Simulation summary

Compound	Space group	Case	experiment	Functional	Remark	Volume per atom [Å³ per atom]
BaCd2S3	Cmmm	-	-	PBEsol	-	27.2
MnFe3Ni4	I4/mmm, #139	+1% [001] uniaxial strain	-	MEAM (force field)	-	11.6
anatase-type SnO2	I41/amd	-	SnO2 (P42/mnm): volume = 11.92 Å³/atom (diffraction)	SevenNet-0+D3(BJ) (machine-learned potential)	-	14.0
wüstite (FeO)	-	-	volume = 10.12 Å³/atom (298 K, diffraction)	CHGNet 0.3.0 (machine-learned potential)	-	10.6
Ca2CrPO6	Cmc21	-	-	PBE+U	-	13.7
CdPbAs2	P-4m2, #115	at 2 GPa	-	PBEsol	-	28.3
SnSiC2	Pmm2	-	-	rev-vdW-DF2	-	14.9
A15 Mo3Ga	-	-	volume = 15.05 Å³/atom (35 K, diffraction)	LDA	-	14.7
tetradymite-type Sb2SeTe2	R-3m	-1.5% uniaxial strain along [11-20]	unstrained Sb2SeTe2 (R-3m): volume = 30.32 Å³/atom (302 K, diffraction)	LDA	-	29.3
ZrCo2	Fd-3m	-	volume = 13.89 Å³/atom (diffraction)	LDA	-	12.8
ZnSiO3	Pbcm	-	ZnSiO3 (C2/c): volume = 11.05 Å³/atom (diffraction)	SevenNet-l3i5 (machine-learned potential)	-	14.4
ordered InGa0.5Al0.5S3	P-6m2, #187	-	-	MACE-MPA-0 (machine-learned potential)	-	21.2
B33 ZrNi	Cmcm, #63	-	volume = 16.65 Å³/atom (diffraction)	r2SCAN	-	16.5
tetragonal PbTiO3	P4mm, #99	-3.6% isotropic strain within the (001) plane	unstrained PbTiO3 (P4mm): volume = 12.66 Å³/atom (90 K, diffraction)	PBE	doubtful: it relaxed to a cell whose proportions differ from the given one's by over 8%	13.9
Ga4Al3P7	R3m, #160	R3m ordered phase, 43% dissimilar pairs	-	PBE	-	20.9
K5NaSe3	P-62m, #189	-	-	r2SCAN	-	36.4
Ge3SSeTe	I4mm, #107	-	-	PBE	-	24.2
WSSe	P-3m1, #164	-	-	GFN1-xTB (tight binding)	-	17.9
ordered ScIn0.5Ga0.5O3	R3, #146	-	-	SevenNet-0 (machine-learned potential)	-	11.8
ordered In0.25Sc0.75N	P4/mmm, #123	-	-	PBE	-	11.9
α-Ti3C2Si	-	+1% [1-100] uniaxial strain	unstrained Ti3C2Si (P63/mmc): volume = 12.06 Å³/atom (diffraction)	PBEsol	-	11.8
ordered In0.5Al0.5N	Pmc2_1, #26	+2.4% isotropic strain within the (001) plane	-	PET-OMat-S (machine-learned potential)	-	13.5
ordered Ba0.5Ca0.5TiO3	Imm2, #44	+2% isotropic strain within the (001) plane	-	rigid-ion Morse (force field)	doubtful	12.5
In3ScO6	R3, #146	-	-	PBE	-	13.1